| Formula | Space group | measured | Functional | R2SCAN gap with the coupling [eV] |
|---|---|---|---|---|
| C14H22N8O12 | P-1 | - | r2SCAN with spin–orbit coupling | 2.81 |
| cubic CdZn3Se4 | P-43m, #215 | CdZn3Se4 (alloy, F-43m): band gap = 2.46 eV (film, 15 K, photoluminescence) | r2SCAN with spin–orbit coupling | 1.45 |
| monoclinic Ca6Bi3As | P21/c, #14 | - | r2SCAN with spin–orbit coupling | 0.76 |
| tetragonal Sr3SiO5 | I4/mcm, #140 | - | r2SCAN with spin–orbit coupling | 4.65 |